DFT results

[HSE06@PBE] CaZnO₂ (R3̄m, rhombohedral): calculated minimum direct band gap = 4.785 eV
[DFT (LDA)] PbO (plumbous oxide), two-dimensional crystal (remark: doubtful: the cell isn't fully relaxed): lowest optical phonon frequency at Γ (imaginary shown as negative) = 83.78 1/cm
[PET-MAD-S 1.6 (machine-learned potential)] ordered Cd₀.₂Mg₀.₈S (R3m, rhombohedral) (remark: without LO-TO splitting): highest phonon wavenumber at q = 0 (without LO–TO splitting) = 410 1/cm
[DFT (LDA)] titanium(IV) oxide-II (Pbcn, orthorhombic), -0.5% uniaxial strain along [001]: calculated energy band gap = 2.65 eV; vs measured: TiO2 (Pbcn): band gap = 3.18 eV (powder, nanostructure, valence-loss EELS and UV-VIS diffuse reflectance)
[HSE06@PBE] GeSiO4 (I-4): calculated minimum direct band gap = 6.572 eV
[DFT-r2SCAN] MnFe₂Ni₃ (P2/m, monoclinic): DOS near E_F (about ±0.2 eV) = 0.652 states/eV per atom, spin polarisation in the vicinity of the Fermi level = -52.37 %, largest on-site spin moment = 3.614 μB
[DFT-PBEsol] vacancy-ordered double perovskite dicesium tin hexaiodide, -3% biaxial strain in the (001) plane, other dimensions held (remark: without LO-TO splitting): highest phonon wavenumber at q = 0 (without LO–TO splitting) = 164 1/cm
[DFT-PBE] BaCu2PBr (I4mm), +3% biaxial strain in the (001) plane: average volume per atom = 26.0 Å3/atom
[DFT (LDA)] BaNi2PbSi (I4mm): formation enthalpy = -0.31 eV per atom
[GW (G0W0 from PBE)] antifluorite dilithium telluride, at 1.5 GPa: calculated minimum direct band gap = 4.756 eV
[DFT-PBE] 4H-carbon: D_calc = 3.494 g/cm³, mean NN distance = 1.545 Å, lattice parameter a = 2.519 Å, c = 8.308 Å, average C-site bond length (4 nearest neighbors) = 1.548 Å; vs measured: C (graphite, P63/mmc): density = 2.267 g/cm³ (288 K, natural mineral)
[SCAN] Pd₆Ge₂Si (P6̄, hexagonal): formation enthalpy = -0.65 eV per atom
[SCAN] CoAg (Fdd2, orthorhombic): DOS near E_F (about ±0.4 eV) = 0.450 states/eV per atom, spin polarisation in the vicinity of the Fermi level = -35.96 %, largest on-site spin moment = 1.974 μB
[DFT (LDA)] ordered VS₀.₅Se₁.₅ (P3m1, trigonal), -2% biaxial strain in the (0001) plane: net magnetic moment μ = 0.10 Bohr magnetons per atom
[DFT-PBE] ScY₃O₆ (P3̄m1, trigonal) (remark: doubtful): harmonic mean of the directional hole effective masses = 2.496 m₀
[DFT-PBEsol] MoSi₂ (moly disilicide) (P6₂22, hexagonal), on the lattice of CrSi2: lowest optical phonon frequency at Γ (imaginary shown as negative) = 203.6 1/cm
[DFT-PBE] Al₂S₃ (dialuminum trisulfide) (R3̄c, rhombohedral): CBM effective mass = 0.46 m₀
[MACE-MPA-0 (machine-learned potential)] Fe3Co2Mn7 (P-4m2): formation enthalpy = 0.00 eV per atom
[GLLB-SC] AlZr₂NbO₈ (I4̄, tetragonal): calculated energy band gap = 5.42 eV
[PW91] Hf3N4 (I-43d): formation enthalpy = -1.53 eV per atom
[MACE-MPA-0 (machine-learned potential)] CsRbHfI₆ (F4̄3m, cubic): average volume per atom = 47.3 Å3/atom
[optB88-vdW] ferrite (elemental iron): average volume per atom = 11.2 Å3/atom; vs measured: volume = 11.70 Å³/atom (8 K, diffraction)
[DFT (LDA)] Ta₂NbSi₆ (C222, orthorhombic), -0.5% biaxial strain in the (001) plane (remark: doubtful: it includes the strain energy of another functional's geometry): strain energy E_s = -4.356 meV per atom
[DFT-PBEsol] Mg₃Al₂N₄ (C2/c, monoclinic), -2.25% biaxial strain in the (010) plane: strain energy E_s = 5.221 meV per atom, direction-averaged in-plane stress σ_ip (positive for tension) = -3.341 GPa
[DFT-PBE] CuScO₂ (copper scandium oxide) (P4/mmm, tetragonal): D_calc = 5.465 g/cm³, mean NN distance = 2.051 Å, lattice parameter a = 3.868 Å, c = 2.854 Å, average Sc-site bond length (4 nearest neighbors) = 2.403 Å
[PBEsol0] PbTiO3 (R3m), -1% uniaxial strain along [0001]: calculated energy band gap = 3.94 eV
[WC] FeBi₂Se₄, two-dimensional crystal, +6% biaxial strain in its plane: net magnetic moment μ = 0.57 Bohr magnetons per atom
[AM05] InB₂AlP₄ (Amm2, orthorhombic), +1% uniaxial strain along [001] (remark: doubtful: the gap is so narrow that the bands may be inverted): harmonic mean of the directional hole effective masses = 0.267 m₀
[DFT-PBE] PbTi₂SnO₆ (P4/mmm, tetragonal), at 3 GPa: lowest optical phonon frequency at Γ (imaginary shown as negative) = -176.3 1/cm
[PBE0@PBE] ordered SnS₀.₅Se₀.₅, two-dimensional crystal: IP = 4.69 eV
[DFT-PBEsol] GaInAsSb (C2/m, monoclinic): formation enthalpy = 0.01 eV per atom
[DFT-PBE] zinc-blende GaAs (F-43m), -4.5% uniaxial strain along [111]: strain energy E_s = 18.93 meV per atom, uniaxial stress (tension positive) = -5.571 GPa